With DFT-LDA, we obtain for BiAs$_{5}$S$_{2}$Te$_{7}$ (Cm) (remark: doubtful: the gap is so narrow that the bands may be inverted) a conduction-band effective mass of 0.12 m_e. Calculations on ordered Cd$_{0.5}$Hg$_{0.5}$Se (Fd$\bar{3}$m) with HSE06 hybrid DFT (remark: doubtful: it includes the strain energy of another functional's geometry) yield an energy relative to the P4/mmm ordering of 19.59 meV per atom. With r2SCAN meta-GGA, we obtain for Ru$_{3}$WAl$_{2}$Ti$_{2}$ (P4mm) a mean density of states in a window of roughly ±0.2 eV centred on E$_{F}$ of 0.604 states/eV per atom, a G$_{Hill}$ of 85.48 GPa, a modulus of elasticity (Hill average) of 226.4 GPa, a C$_{11}$ of 337.6 GPa, a C$_{12}$ of 167.1 GPa and a C$_{13}$ of 165.1 GPa. With r2SCAN meta-GGA, we obtain for Ruddlesden–Popper Sr3V2O7 (I4/mmm) (at 3 GPa) a volume of 12.2 Å3/atom. Calculations on InNiAu$_{2}$ (I4/mmm) with SevenNet-l3i5 (machine-learned potential) yield a formation enthalpy of -0.10 eV/atom. Calculations on ordered Ba$_{3}$Mg$_{0.5}$Hg$_{0.5}$ (I4/mmm) with PET-OMat-S (machine-learned potential) yield a volume of 52.1 Å3/atom. With GW (G0W0@r²SCAN), we obtain for ZnBe$_{2}$SSe$_{2}$ (Cmc2$_{1}$) a calculated E$_{g}$ of 4.57 eV. Calculations on C2H4N2Te2 (P21/c) with r²SCAN+D3(BJ) yield a volume of 16.0 Å3/atom. With DFT-LDA, we obtain for AlBNSb (P3m1) (at a pressure of 2 GPa) a mean density of states in a window of roughly ±0.4 eV centred on E$_{F}$ of 0.157 states/eV per atom. With AM05, we obtain for Ga$_{2}$Cu$_{3}$Ni$_{3}$ (Pmmm) (biaxial ε$_{∥}$ = +3%, (010) plane) a mean density of states in a window of roughly ±0.2 eV centred on E$_{F}$ of 0.315 states/eV per atom. Calculations on NiCo$_{3}$ (P4/mmm) with DFT (PBEsol) yield a formation enthalpy of 0.01 eV/atom. Calculations on AgSbS$_{2}$ (Pnma) with MACE-MPA-0+D3(BJ) (machine-learned potential) yield a volume of 23.1 Å3/atom. Experiment gives AgSbS2 (C2/c) a volume of 23.17 Å³/atom (diffraction). With r2SCAN meta-GGA, we obtain for LiVPb2O6 (R3) (remark: doubtful: two programs disagree under PBEsol) a lattice constant c of 14.77 Å. Calculations on Co$_{2}$CuFeLa$_{4}$Ge$_{8}$ (Cm) (biaxial ε$_{∥}$ = -3%, (001) plane) with DFT-LDA yield a mean density of states in a window of roughly ±0.4 eV centred on E$_{F}$ of 0.560 states/eV per atom. With r2SCAN meta-GGA, we obtain for CrZr$_{5}$N$_{6}$ (C2/m) (remark: not the ground state) a mean density of states in a window of roughly ±0.4 eV centred on E$_{F}$ of 0.320 states/eV per atom, a spin polarization P close to the Fermi level of 8.13 % and a maximum local spin moment of 2.476 μ_B. With r2SCAN meta-GGA, we obtain for AlIn$_{4}$P$_{4}$Sb (Imm2) (biaxially strained by +3% in the (001) plane, cell otherwise fixed) (remark: doubtful) an extinction coefficient at 589 nm of 0.545.